Simulation summary

[PBEsol] Ca1 O4 Zn3 (P-43m, #215): D_calc = 4.826 g/cm^3, mean nearest-neighbour distance = 2.012 Å, unit-cell edge length a = 4.692 Å, avg. NN distance at the Ca site (4 neighbors) = 2.178 Å
[PBEsol] B6 Hf2 Lu1 (R-3m, #166): D_calc = 10.95 g/cm^3, mean nearest-neighbour distance = 2.049 Å, unit-cell edge length a = 5.462 Å, length of lattice vector c = 10.51 Å, mean separation ⟨d⟩ between lutetium and its 12 closest neighbors = 2.530 Å, mean separation ⟨d⟩ between hafnium and its 12 closest neighbors = 2.525 Å
[PBEsol] Li1 Pt2 (Fd-3m, #227): D_calc = 13.32 g/cm^3, mean nearest-neighbour distance = 2.746 Å, unit-cell edge length a = 7.344 Å, avg. NN distance at the Li site (16 neighbors) = 3.078 Å; vs measured: a = 7.6 Å (diffraction)
[PBEsol] Ba3 Cd1 O4 (Pm-3m, #221): D_calc = 6.430 g/cm^3, mean nearest-neighbour distance = 2.668 Å, unit-cell edge length a = 5.336 Å, mean separation ⟨d⟩ between cadmium and its 6 closest neighbors = 2.668 Å, mean separation ⟨d⟩ between barium and its 6 closest neighbors = 2.668 Å
[PBEsol] B6 Hf2 V1 (R-3m, #166): D_calc = 9.556 g/cm^3, mean nearest-neighbour distance = 1.980 Å, unit-cell edge length a = 5.327 Å, length of lattice vector c = 10.03 Å, mean separation ⟨d⟩ between hafnium and its 12 closest neighbors = 2.441 Å, mean separation ⟨d⟩ between vanadium and its 12 closest neighbors = 2.434 Å
[PBEsol] CoB (Pm-3m): D_calc = 7.826 g/cm^3, mean nearest-neighbour distance = 2.126 Å, unit-cell edge length a = 2.455 Å, avg. NN distance at the B site (8 neighbors) = 2.126 Å; vs measured: CoB (Pnma): density = 7.25 g/cm³ (single crystal, 291 K, specific gravity)
[PBEsol] Br1 I1 Li2 (P4/mmm, #123): D_calc = 3.988 g/cm^3, mean nearest-neighbour distance = 2.831 Å, mean separation ⟨d⟩ between bromine and its 6 closest neighbors = 2.843 Å, mean separation ⟨d⟩ between iodine and its 6 closest neighbors = 2.843 Å
[PBEsol] rock-salt scandium(III) nitride, biaxially strained by +0.75% in the (001) plane: D_calc = 4.347 g/cm^3, mean nearest-neighbour distance = 2.225 Å, shortest N–neighbor distance in the first coordination shell = 2.225 Å, distance from N to its farthest first-shell neighbor = 2.250 Å, lattice strain perpendicular to the (001) planes = -0.369 %; vs measured: unstrained ScN (Fm-3m): density = 4.298 g/cm³ (X-ray)